Q: What does HSE06 give for neodymium zirconate (Nd2Zr2O7) (Fd-3m, #227) (remark: 4f levels left out)?
A: The calculated energy gap is 5.12 eV.

Task: estimate the r2SCAN+rVV10 result for lithium barium arsenide (Li2BaAs) (P4/nmm, #129).
Answer: calculated energy gap 0.00 eV

Q: What does HSE06+D3 give for P1 Sb3 Te6 (P21/m, #11)?
A: The calculated energy gap is 0.00 eV.

Q: What does HSE06 give for La7LuTa8O8N16 (Cm)?
A: The calculated energy gap is 2.10 eV.

Task: estimate the r2SCAN result for vanadium manganese phosphide (VMnP2) (Pmc21, #26) (treated as non-magnetic).
Answer: calculated energy gap 0.00 eV

Q: What does HSE06 give for Cs6 I4 S1 (R-3c, #167)?
A: The calculated energy gap is 2.98 eV.

Task: estimate the HSE06 result for luzonite-type InGa3As4.
Answer: calculated energy gap 0.92 eV
In the lab, In0.25Ga0.75As (alloy, F-43m) shows a band gap of 1.18 eV (film, strained on GaAs, optical measurement).

Task: estimate the PBEsol result for scandium bismuth telluride (Sc4Bi3Te) (Cmmm, #65).
Answer: calculated energy gap 0.00 eV

Task: estimate the HSEsol result for Cs8 Ge7 Se32 Sm8 Ti1 (P1, #1) (remark: 4f levels left out).
Answer: calculated energy gap 2.57 eV

Q: What does r2SCAN give for ruthenium niobium nitride (RuNb15N16) (Cm, #8) (treated as non-magnetic)?
A: The calculated energy gap is 0.00 eV.

Q: What does HSE06 give for strontium bismuth telluride (SrBi2Te4) (R-3m, #166)?
A: The calculated energy gap is 1.12 eV.

Q: What does HSE06 give for F2 O6 P2 Zr1 (P-3m1, #164)?
A: The calculated energy gap is 6.02 eV.

Task: estimate the HSE06 result for yttrium vanadium oxide (Y3VO6) (Cmc21, #36).
Answer: calculated energy gap 3.08 eV

Task: estimate the HSE06 result for O32 Ru1 S7 Te8 (P1, #1).
Answer: calculated energy gap 2.63 eV

Task: estimate the r2SCAN result for Bi1 Co16 Ge8 Ti7 (Fm-3m, #225).
Answer: calculated energy gap 0.00 eV

Task: estimate the HSE06 result for B2 Bi4 O9 (P21/c, #14).
Answer: calculated energy gap 4.00 eV
Experiment gives B2 Bi4 O9 (P21/c) a band gap of 3.02 eV.

Q: What does HSE06 give for sodium gadolinium iodide (Na3GdI6) (C2, #5)?
A: The calculated energy gap is 4.00 eV.

Task: estimate the DD-RSH-CAM with spin-orbit coupling result for Ag3AsSe4 (Pmn21).
Answer: calculated energy gap 1.08 eV

Q: What does r2SCAN+rVV10 give for rhenium cadmium arsenide (ReCd11As24) (P2, #3)?
A: The calculated energy gap is 0.00 eV.

Task: estimate the r2SCAN result for tetragonal TmAgTe2 (remark: 4f levels left out).
Answer: calculated energy gap 1.09 eV

Task: estimate the HSE06 result for the Sr-Au-In compound SrAu2In2 (Pnma, #62).
Answer: calculated energy gap 0.00 eV

Q: What does HSE06 give for Ru1 Sb16 Si16 Te47 (P1, #1)?
A: The calculated energy gap is 0.00 eV.

Q: What does PBEsol give for lanthanum zinc oxide (La4Zn3O9) (P21/c, #14)?
A: The calculated energy gap is 2.72 eV.

Task: estimate the HSEsol result for La4O4Se3 (Amm2).
Answer: calculated energy gap 2.34 eV
Experiment gives La4O4Se3 (Amm2) an optical gap of 1.9 eV (roughly, at an unstated temperature, by diffuse reflectance).

Task: estimate the r2SCAN result for VWSe2S2 (P-6m2).
Answer: calculated energy gap 0.23 eV

Q: What does HSE06 give for Bi1 Ga1 O6 Te1 (P312, #149)?
A: The calculated energy gap is 3.58 eV.
Measurements on Bi1 Ga1 O6 Te1 (P312) find a band gap of 3.49 eV (298 K, UV-vis diffuse reflectance).

Q: What does r2SCAN give for MgZrAu4 (C2/m)?
A: The calculated energy gap is 0.00 eV.

Task: estimate the r2SCAN result for In28Ga3O45(BO3) (P1) (no spin).
Answer: calculated energy gap 1.42 eV

Q: What does HSE06 give for scandium indium aluminum nitride (Sc11InAl12N24) (Pm, #6)?
A: The calculated energy gap is 4.24 eV.

Task: estimate the r2SCANh result for calcium magnesium tantalum nitride (CaMg15Ta8N24) (P1, #1).
Answer: calculated energy gap 4.14 eV

Task: estimate the r2SCAN result for nickel platinum oxide (NiPtO2) (R-3m, #166).
Answer: calculated energy gap 0.00 eV

Task: estimate the r2SCAN+rVV10 result for B2 Bi1 O6 Sc1 (R-3, #148).
Answer: calculated energy gap 4.19 eV